Computed values

[DFT-r2SCAN] rhombohedral ScTi₃O₆ (R3) (remark: the magnetic order is undecided): max. atomic moment = 0.78 Bohr magnetons, spontaneous magnetization = 0.32 T, absolute spin polarisation at the Fermi level = 98 %, min(E_non-FM) − EFM = 3.5 meV per magnetic atom
[DFT-r2SCAN] D03 Fe₃Ge: max. atomic moment = 2.71 Bohr magnetons, spontaneous magnetization = 1.76 T, absolute spin polarisation at the Fermi level = 47 %, min(E_non-FM) − EFM = 96 meV per magnetic atom; vs experiment: saturation moment per atom = 1.323 μB (saturation magnetisation); Fe3Ge (Pm-3m): ordered moment = 2.2 μB (for Fe, by magnetisation measurements)
[r²SCAN+U] triclinic Cs₃Co₂Fe₂O₈ (P1): max. atomic moment = 3.63 Bohr magnetons, spontaneous magnetization = 0.04 T, min(E_non-FM) − EFM = -426 meV per magnetic atom
[DFT-PBEsol] hexagonal V₃Fe₂Ge₃B (P6₃/mcm) (remark: the magnetic order is undecided): max. atomic moment = 1.66 Bohr magnetons, spontaneous magnetization = 0.00 T, absolute spin polarisation at the Fermi level = 0.0 %, min(E_non-FM) − EFM = -3 meV per magnetic atom